Calculated properties

We ran DFT-HSE06 on wolframite-type scandium orthoniobate and found that its calculated band gap is 5.14 eV. In experiments on ScNbO4 (P2/c), the band gap is 4.8 eV (monoclinic wolframite-type, powder, UV-vis diffuse reflectance).
We ran HISS on Hf1 Na2 Rb2 Te4 (C222) (cell parameters taken from Cs2Na2HfTe4) and found that its calculated band gap is 3.08 eV.